First-principles data

formula & symmetry & system & theory & remark & result & observed \\
\hline
LiMnPO$_4$ (LMP) & I-4 & (100) surface, slab thickness = 7.2 Å & LDA & doubtful: it includes the strain energy of another functional's geometry & surface energy 0.83 J/m² & - \\
Zr$_4$Al$_2$CO & P-3m1 & neutral C vacancy defect (Vac$_\text{C}$), 32-atom supercell & GGA-PBEsol & - & density of states within about 0.4 eV of the Fermi level 0.553 states/eV per atom & - \\
Pt$_2$Si (diplatinum silicide) & P-62m & (10-10) surface, slab thickness = 5.6 Å & LDA & - & work function 5.27 eV & Pt2Si (I4/mmm): work function = 5.17 eV (photoemission in ultrahigh vacuum) \\
Hf$_3$ZrO$_8$ & I-42m & neutral Hf vacancy defect (Vac$_\text{Hf}$) (site 2 of 2), 24-atom supercell, elemental reference states & r²SCAN & doubtful: it includes the strain energy of another functional's geometry & formation energy 18.79 eV & - \\
ZrTiSi$_2$ & Pmc2$_1$ & (010) surface, slab thickness = 15.5 Å & GGA-PBEsol & - & calculated band gap 0.00 eV & - \\
FeMoSi$_2$ & P2$_1$ & (100) surface, slab thickness = 13.9 Å & GGA-PBEsol & - & work function 3.95 eV & - \\
InN (indium(III) nitride) & - & - & GGA-PBEsol & - & lattice constant a 3.539 Å; lattice constant c 5.716 Å & a = 3.533, c = 5.693 Å (300 K) \\
PdNiGeSi & Pmn2$_1$ & (100) surface, slab thickness = 3.5 Å & rSCAN & - & work function 4.80 eV & - \\
VF$_4$ (vanadium(IV) fluoride) & - & O atom occupying a F lattice site (O$_\text{F}$) (1-fold site) in a sheet, 12.5% O doping & r²SCAN & - & ionization energy 8.29 eV & - \\
Sn$_2$SiGeO$_8$ & I-4 & - & PBE+D3 & - & electron effective mass 0.19 electron masses & - \\
GaAlO3 & R3m & sheet, 2 layers & LDA & doubtful & work function 8.94 eV & - \\
B2 MgAu & Pm-3m & (110) surface, slab thickness = 6.9 Å & GGA-PBEsol & - & mean distance to the nearest neighbour 2.780 Å; distance between the film's outermost nuclei 4.673 Å; shortest distance between two atoms 2.733 Å & - \\
Fe$_4$B$_3$ & C2/c & (001) surface, slab thickness = 3.7 Å & r²SCAN & doubtful: it includes the strain energy of another functional's geometry & surface energy 3.30 J/m² & - \\
BiSbP$_2$O$_8$ & Pm & - & GGA-PBEsol & - & formation energy -1.97 eV per atom & - \\
Hg2Ba4CoCuO8 & I4/mmm & - & GGA-PBEsol & - & magnetic moment 0.11 μB per atom & - \\
Bi4SeTe5 & Pm & - & PBE+D3(BJ) & - & volume 32.6 Å³ per atom & - \\
Fe9Co7 & Pm-3m & - & r²SCAN & - & density of states within about 0.4 eV of the Fermi level 0.298 states/eV per atom; spin polarisation near the Fermi level -12.23 %; largest spin moment on one atom 3.028 μB & - \\
CdHgS2 & Pca21 & (100) surface, 10.8 Å film & r²SCAN+D3(BJ) & - & electron affinity 4.57 eV & - \\
WMo3STe7 & Pm & As substituting for S, 1 in 4 & r²SCAN & doubtful: it includes the strain energy of another functional's geometry & substitution energy 1.44 eV & - \\
Ge$_2$CO$_2$ & I-4m2 & two-dimensional structure, layer count 3 & PBEsol+D3(BJ) & - & electron effective mass 0.29 electron masses & - \\
galaxite (manganese aluminum oxide) & - & Bi atom occupying a Mn lattice site (Bi$_\text{Mn}$), on 1 of 8 sublattice sites & r²SCAN & - & net spin moment of the cell 4 μB; largest spin moment on one atom 3.935 μB & - \\
Ta$_2$NiS$_5$ (tantalum nickel sulfide) & Cmcm & two-dimensional structure, 1L & LDA & - & work function 5.80 eV & - \\
HfTi$_4$N$_5$ & C2/m & O atom occupying a N lattice site (O$_\text{N}$) (next to 2 Hf and 4 Ti), on 1 of 15 sublattice sites & GGA-PBE & - & lattice constant a 10.13 Å; lattice constant b 3.060 Å; lattice constant c 7.480 Å; mean distance from the doped site to its 6 nearest neighbours 2.266 Å; change in volume per atom 0.320 % & - \\
Cd$_2$ZnS$_2$Se & Imm2 & In atom occupying a Cd lattice site (In$_\text{Cd}$) (next to 4 S), 25% In doping & GGA-PBE & - & calculated widest gap near the Fermi level 0.527 eV; calculated gap between filled and empty levels 0.000 eV & - \\